{"formula": "hexagonal ZrO", "xc": "DFT-r2SCAN", "thermal expansion at 300 K (a) [ppm/K]": 5.5, "thermal expansion at 300 K (b) [ppm/K]": 5.5, "thermal expansion at 300 K (c) [ppm/K]": 8.3}
{"formula": "MoSi2-type Zr₂Cu", "xc": "DFT-r2SCAN", "thermal expansion at 300 K (a) [ppm/K]": 10.8, "thermal expansion at 300 K (b) [ppm/K]": 10.8, "thermal expansion at 300 K (c) [ppm/K]": 4.7}
{"formula": "CdInPS", "sg": "R3m", "xc": "r²SCAN+rVV10", "thermal expansion at 300 K (a) [ppm/K]": 4.5, "thermal expansion at 300 K (b) [ppm/K]": 4.5, "thermal expansion at 300 K (c) [ppm/K]": 4.2}
{"formula": "Ca₂CuO₃", "sg": "Immm", "xc": "DFT-r2SCAN", "thermal expansion at 300 K (a) [ppm/K]": 19.3, "thermal expansion at 300 K (b) [ppm/K]": 9.1, "thermal expansion at 300 K (c) [ppm/K]": 9.4}
{"formula": "Zn₄BeS₅", "sg": "I4̄m2", "xc": "DFT-r2SCAN", "thermal expansion at 300 K (a) [ppm/K]": 7.1, "thermal expansion at 300 K (b) [ppm/K]": 7.1, "thermal expansion at 300 K (c) [ppm/K]": 7.3}
{"formula": "B₁₃C₂", "sg": "R3̄m", "lab value": "linear thermal expansion coefficient = 4.76 10⁻⁶/K (in the basal plane, 293 to 708 K, X-ray diffraction), linear thermal expansion coefficient = 4.4 10⁻⁶/K (along c, 293 to 708 K, X-ray diffraction)", "xc": "DFT-r2SCAN", "thermal expansion at 300 K (a) [ppm/K]": 1.2, "thermal expansion at 300 K (b) [ppm/K]": 1.2, "thermal expansion at 300 K (c) [ppm/K]": 4.4}
{"formula": "Hf₂ON₂", "sg": "I4/mmm", "xc": "DFT-r2SCAN", "thermal expansion at 300 K (a) [ppm/K]": 2.8, "thermal expansion at 300 K (b) [ppm/K]": 2.8, "thermal expansion at 300 K (c) [ppm/K]": -2.9}
{"formula": "tetradymite-type Bi2Te2Se", "sg": "R-3m", "xc": "r²SCAN+rVV10", "thermal expansion at 300 K (a) [ppm/K]": 13.4, "thermal expansion at 300 K (b) [ppm/K]": 13.4, "thermal expansion at 300 K (c) [ppm/K]": 13.1}
{"formula": "Ag₂AlBSe₄", "sg": "I4̄", "xc": "DFT-r2SCAN", "thermal expansion at 300 K (a) [ppm/K]": 18.6, "thermal expansion at 300 K (b) [ppm/K]": 18.6, "thermal expansion at 300 K (c) [ppm/K]": -14.2}
{"formula": "B₄C", "sg": "Cm", "lab value": "B4C (R-3m): linear thermal expansion coefficient = 4.5 10⁻⁶/K (average)", "xc": "DFT-r2SCAN", "thermal expansion at 300 K (a) [ppm/K]": 2.5, "thermal expansion at 300 K (b) [ppm/K]": 2.3, "thermal expansion at 300 K (c) [ppm/K]": 2.2}
{"formula": "CrB-type NbB", "sg": "Cmcm", "lab value": "linear thermal expansion coefficient = 12.9 10⁻⁶/K (δ, CrB type), linear thermal expansion coefficient = 12.9 10⁻⁶/K (300 to 1300 K)", "xc": "DFT-r2SCAN", "thermal expansion at 300 K (a) [ppm/K]": 5.5, "thermal expansion at 300 K (b) [ppm/K]": 5.1, "thermal expansion at 300 K (c) [ppm/K]": 4.4}
{"formula": "Bi₂(SO₄)₃", "sg": "C2/c", "xc": "DFT-r2SCAN", "thermal expansion at 300 K (a) [ppm/K]": 11.2, "thermal expansion at 300 K (b) [ppm/K]": 2.8, "thermal expansion at 300 K (c) [ppm/K]": 26.0}
{"formula": "Sc₂Se₂S", "sg": "C2/m", "xc": "DFT-r2SCAN", "thermal expansion at 300 K (a) [ppm/K]": 13.1, "thermal expansion at 300 K (b) [ppm/K]": 12.2, "thermal expansion at 300 K (c) [ppm/K]": 12.3}
{"formula": "CuAu-I-type GaSb₀.₅As₀.₅", "xc": "r²SCAN+rVV10", "thermal expansion at 300 K (a) [ppm/K]": 6.7, "thermal expansion at 300 K (b) [ppm/K]": 6.7, "thermal expansion at 300 K (c) [ppm/K]": 6.1}
{"formula": "D022 TaAl₃", "sg": "I4/mmm", "lab value": "linear thermal expansion coefficient = 11.7 10⁻⁶/K", "xc": "DFT-r2SCAN", "thermal expansion at 300 K (a) [ppm/K]": 7.6, "thermal expansion at 300 K (b) [ppm/K]": 7.6, "thermal expansion at 300 K (c) [ppm/K]": 10.3}
{"formula": "Nb₃B₄", "sg": "Immm", "lab value": "linear thermal expansion coefficient = 9.9 10⁻⁶/K (300 to 1300 K)", "xc": "DFT-r2SCAN", "thermal expansion at 300 K (a) [ppm/K]": 3.9, "thermal expansion at 300 K (b) [ppm/K]": 7.0, "thermal expansion at 300 K (c) [ppm/K]": 5.1}